1. SrAlNbO5 (space group C2/c), Ti_{Nb}, 1-in-4 replacement: DFT (PBEsol) calculated max. energy gap near EF 3.191 eV, calculated energy of the lowest unoccupied state relative to the highest occupied state 0.000 eV
2. KGeF3, (100) surface slab, thickness t ≈ 14 Å (ordered-cell indices), Cs substitution at the outermost K sites: HISS E_vac − E_CBM 0.59 eV
3. Bi4MoWO12 (space group Cm): DFT (PBEsol) volume per atom 13.7 A^3/atom
4. MgMoO4 (space group C2/c): DSH calculated max. energy gap near EF 5.889 eV, calculated energy of the lowest unoccupied state relative to the highest occupied state 5.889 eV; vs experimental value: MgMoO4 (C2/m): band gap 4.97 eV (single crystal, optical absorption edge)
5. ordered Ga0.5Al0.5Se, Bi_{Se} (next to 3 Ga) in a sheet, 25% Bi doping: rSCAN (remark: doubtful) E_vac − EF 5.17 eV
6. ScBiSb2Se6 (space group Cm): DFT (LDA) (remark: doubtful: it includes the strain energy of another functional's geometry) enthalpy of formation -0.61 eV/atom
7. Sr3TiAl2O9 (space group P-3m1), neutral V_{O} (next to 2 Al), simulation box of 45 atoms: hybrid DFT (HSE06) electronic DOS in a window of about ±0.4 eV centered on the Fermi energy 0.301 states/eV per atom
8. WRu12 (space group Im-3): DFT (PBEsol) volume per atom 14.0 A^3/atom
9. InGaAs2 (space group I-42d): DFT (r2SCAN) enthalpy of formation -0.42 eV/atom
10. Hf2CrB6 (space group P6/mmm), (10-10) surface, slab thickness = 13.8 Å: DFT (PBEsol) net magnetization 0.11 μB/atom
11. Co2PtNi3 (space group R-3m): PET-OMat-S (machine-learned potential) volume per atom 11.7 A^3/atom
12. CaMgIn (space group P4/nmm), (100) surface, slab thickness = 4.4 Å: HISS E_vac − EF 3.33 eV